Calculated properties

At the PET-MAD-S 1.6+D3(BJ) (machine-learned potential) level, Hg4CdSSeTe3 (Cm) (remark: without LO-TO splitting) shows a highest zone-center phonon frequency of 232 cm-1.

According to r²SCAN, CuAuNi2 (Cmmm) (remark: doubtful) has a mean Fermi velocity of 3.349 10⁵ m/s.

According to HSE06, ZnBeGe2As4 (I-4) has a volume of 21.2 Å³/atom.

At the HSE06 level, AlTi6Sb2 (P-62m) shows a density of states within about 0.2 eV of the Fermi level of 0.210 states/eV per atom.

At the GFN1-xTB (tight binding) level, boron monophosphide (P6_3/mmc) (remark: doubtful: it relaxed to a cell whose proportions differ from the given one's by over 8%) shows a volume of 10.7 Å³/atom. Measurements on BP (F-43m) find a volume of 11.68 Å³/atom (diffraction).

According to r²SCAN, Al2GaInN4 (P-42m) has a calculated smallest direct gap of 2.383 eV.

According to r²SCAN, GaAuZr4N2 (P-6m2) has a formation energy of -1.24 eV/atom.

According to r²SCAN, TaRuNiCu (Pmmm) has a formation energy of -0.22 eV/atom.

At the optB88-vdW level, germanium disulphide (P3_121) (ε_biax = -1.5% in the (0001) plane) shows an energy relative to the unstrained cell of 2.339 meV/atom and a mean in-plane stress, positive in tension of -1.105 GPa.

At the AM05 level, ZrHfCo4Ge4 (Cmmm) shows a calculated band gap of 0.00 eV.

According to GGA-PBEsol, TaNbC2 (P4mm) has a bulk modulus of 332 GPa.

At the PBEsol+DMFT level, omega-elemental iron shows a largest lasting moment of a d shell in the paramagnet of 1.901 μB, a largest instantaneous moment of a d shell of 2.459 μB and a mass enhancement of the quasiparticles of 4.675.

According to r²SCAN, Pb3GaHf2 (P-4m2) (under an applied pressure of 3 GPa) has a volume of 23.1 Å³/atom.

According to rSCAN, HgNiRhCd (F-43m) has a density of states within about 0.2 eV of the Fermi level of 0.286 states/eV per atom and a mean Fermi velocity of 6.323 10⁵ m/s.

According to EAM (force field), Al2Fe3Ti (P4/mmm) has a shear modulus (Hill average) of 35.38 GPa, a Young's modulus (Hill average) of 93.41 GPa, an elastic constant C11 of 121.8 GPa, an elastic constant C12 of 78.00 GPa, an elastic constant C13 of 78.56 GPa and an elastic constant C33 of 86.12 GPa.

At the LDA level, SrRbCO3F (P-6m2) shows a volume of 15.5 Å³/atom. Experimentally, SrRbCO3F (P-6m2) has a volume of 16.65 Å³/atom (293 K, diffraction).